Hf2ZrVN4 (space group P3m1), at the lattice parameters of Hf2ZrTaN4 / WC / density of states N(E) averaged over approximately E_F ± 0.2 eV 0.506 states/eV per atom
NaCrTiS4 (space group Cm), at 10 GPa / MACE-MPA-0 (machine-learned potential) / average volume per atom 16.8 Å^3/atom
C40 VSi2 (space group P6222), +0.75% shear strain between [11-20] and [1-100] / r2SCAN (remark: without LO-TO splitting) / ω_max(Γ) 429 cm-1
TaO (space group P4/nmm), -1.2% uniaxial strain along [001] / AM05 / average volume per atom 11.2 Å^3/atom [lab value: unstrained TaO (Fm-3m): volume 10.50 Å³/atom (diffraction)]
Ir2Al3 (space group I4/mmm) / HSE06 / average volume per atom 13.8 Å^3/atom
Mo3Ru2Cu3 (space group Amm2) / PBEsol / bulk modulus K 240 GPa
Rh2CuGa (space group Fm-3m) / PET-OMAD-S (machine-learned potential) / formation energy per atom -0.38 eV per atom
ordered AlSCl0.5Br0.5 (space group Cm), (010)-plane biaxial strain: +2.4%, cell clamped out of plane / rVV10 (remark: without LO-TO splitting) / ω_max(Γ) 535 cm-1
Ta6GaSi (space group Pm-3) / PET-OMat-S (machine-learned potential) / average volume per atom 17.2 Å^3/atom
ordered Hf0.75Zr0.25B (space group Cm) / optB86b-vdW (remark: doubtful: it includes the strain energy of another functional's geometry) / formation energy per atom -0.74 eV per atom
Ba2LaNbO6 (space group C2/m), uniaxially strained by +1% along [010] / r2SCAN / lattice parameter a 10.52 Å / cell parameter along the b axis 6.153 Å / lattice parameter c 6.146 Å / volumetric mass density 6.154 g/cm³ / ⟨d_NN⟩ 2.180 Å / minimum distance from Nb to its nearest neighbors 2.002 Å
MoRhNi (space group P63/mmc), at the lattice parameters of TaRhNi / TASK / density of states N(E) averaged over approximately E_F ± 0.2 eV 0.944 states/eV per atom / degree of spin polarisation around E_F 59.87 % / largest single-site spin moment (m_max) 0.710 μB
ordered MgPbSe0.5Te1.5 (space group P-4m2) / LDA / hole effective mass m_h* harmonically averaged over directions 0.751 m_0
Ti2RhAl5 (space group Cmmm) / optB88-vdW / average volume per atom 15.3 Å^3/atom
V6Mo (space group R-3) / MACE-MPA-0 (machine-learned potential) (remark: without LO-TO splitting) / ω_max(Γ) 248 cm-1
CsKAgAs (space group Ama2) / HLE16 / CBM effective mass 0.35 m_0
RuCu (space group Pmma) / SevenNet-l3i5 (machine-learned potential) / min. optical phonon freq. at Γ (imag. as negative) 48.09 cm-1
Y2SbTe (space group R-3m) / HSE06 / average volume per atom 29.3 Å^3/atom
CdInPSe (space group R3m) / PET-MAD-S 1.6 (machine-learned potential) / formation energy per atom -0.55 eV per atom
MgWS4 (space group P2/c), -4.5% (100) biaxial strain / r2SCAN / computed direct gap E_g,dir 0.298 eV
CaTlSeI (space group R3m) / rVV10 (remark: doubtful) / CBM effective mass 1.27 m_0
TaMoRh6 (space group P-6m2) / AM05 (remark: doubtful: it includes the strain energy of another functional's geometry) / formation energy per atom -0.44 eV per atom
LaCa4Mg (space group P4/mmm), on the lattice of SrCa4Mg / r2SCAN / out-of-plane (c-axis) ρλ product 44.66 10⁻¹⁶ Ω m²
Ca2ScTaO6 (space group P4/mmm) / LDA / CBM effective mass 0.55 m_0
SrHfIrAl (space group F-43m) / B3PW91 / strong-absorption onset (α = 10 μm⁻¹) 2.198 eV / reflectance (589 nm) 51.57 % / 589 nm refractive index 6.093 / optical constant k at λ = 589 nm 0.113 / 193 nm refractive index 1.320 / optical constant k at λ = 193 nm 2.493
Mg2HgSTe2 (space group Imm2) / r2SCAN / volumetric mass density 4.860 g/cm³ / ⟨d_NN⟩ 2.658 Å / lattice parameter a 4.447 Å / cell parameter along the b axis 4.464 Å / lattice parameter c 18.47 Å / average distance from the Mg site to its 4 nearest neighbors 2.709 Å
Pt2Pd3 (space group I4/mmm), +1.5% (110) biaxial strain / PBEsol / min. optical phonon freq. at Γ (imag. as negative) 58.39 cm-1
Mg2Zn3Al (space group R-3m) / PBEsol / min. optical phonon freq. at Γ (imag. as negative) 70.78 cm-1
Ba2MgAu (space group Amm2) / OFR2 / average volume per atom 36.9 Å^3/atom
3R-NbSe2 (space group R3m), -0.5% uniaxial strain along [11-20] / optB88-vdW (remark: without LO-TO splitting) / ω_max(Γ) 272 cm-1
Rb2GaH5 (space group I4mm) / r2SCAN / hole effective mass m_h* harmonically averaged over directions 1.057 m_0
RuB2 (space group Pmmn), -0.5% biaxial strain in the (010) plane / PBEsol / bulk resistivity at room temperature 28.4 micro-ohm cm [lab value: unstrained RuB2 (orthorhombic layered, puckered boron honeycomb, Pmmn): resistivity 22.5 μΩ cm (315 K, electrical transport)]